First-principles data

According to TASK, Sn2CdPb2S5 [R-3m, No. 166] (+1.5% biaxial strain in the (0001) plane, other dimensions held) has a calculated band gap of 1.17 eV.
According to HISS+SOC, ZnCuHf4N2 [P-6m2, No. 187] (on the lattice of Hf4AuZnN2) has a calculated band gap of 0.00 eV.
According to LDA (VWN), GeBi2Se4 [R-3m, No. 166] (at 1.5 GPa) has a calculated band gap of 0.21 eV.
In experiments on GaAl3N4 (alloy, P63mc), the band gap is 5.2 eV (film, doped, 295 K, photoluminescence). According to r2SCAN+D3(BJ), GaAl3N4 [Cm] (-0.5% biaxial strain in the (001) plane) has a calculated band gap of 4.17 eV.